First-principles data

* rock-salt MgSe (Fm-3m): PET-OMAD-S (machine-learned potential) atomic volume 20.2 Å^3/atom
* epsilon-dititanium nitride (P4₂/mnm): GGA-PBEsol atomic volume 12.0 Å^3/atom; vs observed: volume = 12.37 Å³/atom (diffraction)
* L10 CuNi: r²SCAN (remark: doubtful: it includes the strain energy of another functional's geometry) formation energy 0.08 eV/atom
* MoSi2-type Al₂Os, +1% biaxial strain parallel to (110): LDA atomic volume 13.7 Å^3/atom
* D022 titanium trialuminide (I4/mmm): GGA-PBEsol lattice constant a 3.817 Å, cell length c 8.546 Å, mass density 3.436 g/cm³, average distance from each atom to its closest neighbor 2.699 Å; vs observed: a = 3.85, c = 8.6 Å (TiAl3 type (DO22)), density = 3.4 g/cm³
* TaMoN2 (P-6m2): GGA-PBEsol lowest zone-center optical phonon frequency (negative if imaginary) 117.7 cm^-1
* c-boron nitride, -1% biaxial strain parallel to (110): GGA-PBEsol electron effective mass 0.38 m₀
* Cr3Si-type RhNb₃: r²SCAN+SOC calculated band gap 0.00 eV; vs observed: band gap = 0 eV (A15, a metal, no gap)
* zinc-blende ZnS (F-43m), +0.75% uniaxial strain along [111]: PBEsol on HSE06 bands + SOC isotropic average of the electron mobility at T = 300 K 455.4 cm2/V·s, electron mobility along the stress direction at 300 K 465.0 cm2/V·s, mean electron mobility transverse to the applied stress at 300 K 450.6 cm2/V·s, orientation-averaged mobility of holes at 300 K 49.16 cm2/V·s, 300 K mobility of holes in the loading direction 31.05 cm2/V·s, average hole mobility perpendicular to the stress at 300 K 58.21 cm2/V·s; vs observed: unstrained ZnS (zincblende, F-43m): electron mobility = 0.014 m²/(V s) (293 K); unstrained ZnS (β, zincblende, F-43m): hole mobility = 10 cm²/(V s)
* AlBN₂ (Pm), [010], [100] shear strain component = +3.6%: rev-vdW-DF2 incompressibility 137 GPa
* Zn₂CdS₂Se (I4̄m2): LDA Voigt–Reuss–Hill shear modulus 27.67 GPa, Hill Young's modulus E_H 73.74 GPa, elastic constant C11 116.9 GPa, elastic constant C12 38.71 GPa, elastic constant C13 62.58 GPa
* In2BP2As (I-4m2): PET-OMat-S (machine-learned potential) (remark: without LO-TO splitting) highest Γ-point phonon frequency 569 cm^-1
* TlNaO₂ (R3̄m), under 3 GPa: GGA-PBEsol atomic volume 13.0 Å^3/atom
* VTaC₂ (P6̄m2): GGA-PBEsol formation energy -0.37 eV/atom
* zinc-blende beryllium sulfide (F4̄3m), uniaxial [111] strain of -1.5%: GW (G0W0 from PBE) calculated E_g (direct) 7.148 eV
* c-boron arsenide, under 5 GPa: GGA-PBE atomic volume 13.4 Å^3/atom; vs observed: BAs (F-43m) at ambient pressure: volume = 13.63 Å³/atom (diffraction)
* Li2O (Fm-3m), at 5 GPa: GGA-PBEsol (remark: without LO-TO splitting) highest Γ-point phonon frequency 569 cm^-1; vs observed: Li2O (antifluorite, Fm-3m) at ambient pressure: highest zone-centre phonon = 520 cm⁻¹ (powder, Raman spectroscopy)
* PdNiSi4 (P4/mmm): MACE-MPA-0 (machine-learned potential) incompressibility 139 GPa
* B2 NiGa (Pm-3m): GGA-PBEsol atomic volume 11.9 Å^3/atom; vs observed: volume = 12.02 Å³/atom (diffraction)
* TiAl (titanium aluminide) (P3̄m1), (2+2) SL: GGA-PBEsol mass density 3.781 g/cm³, average distance from each atom to its closest neighbor 2.773 Å, lattice constant a 2.924 Å, cell length c 8.877 Å, Ti–neighbour distance averaged over the 12 closest atoms 2.855 Å, Al–neighbour distance averaged over the 12 closest atoms 2.858 Å; vs observed: TiAl (P4/mmm): density = 3.9 g/cm³
* Al₃Mo₂ (I4/mmm): GGA-PBEsol atomic volume 15.1 Å^3/atom
* ordered Hf₀.₅Ti₀.₅N (P4/mmm): LDA atomic volume 10.2 Å^3/atom
* BaSr3N2Br2 (Pm): GGA-PBEsol Voigt–Reuss–Hill shear modulus 26.02 GPa, Hill Young's modulus E_H 66.10 GPa, highest phonon frequency at q = 0 for the cell used in the calculation 389.1 cm^-1, formation energy referenced to the R3̄m phases of Sr₂NBr and Ba₂NBr 9.401 meV/atom, Voigt-Reuss-Hill Poisson ratio ν_VRH 0.270, longitudinal wave velocity of the polycrystalline aggregate 4.113 km/s
* Nb (Im-3m), +0.75% biaxial strain in the (001) plane: GGA-PBEsol mass density 8.734 g/cm³, average distance from each atom to its closest neighbor 2.842 Å, shortest Nb–neighbor distance in the first coordination shell 2.842 Å, longest center-to-vertex distance in the Nb coordination polyhedron 2.842 Å, strain perpendicular to the (001) plane -0.844 %; vs observed: unstrained Nb (cubic, Im-3m): density = 8.55 g/cm³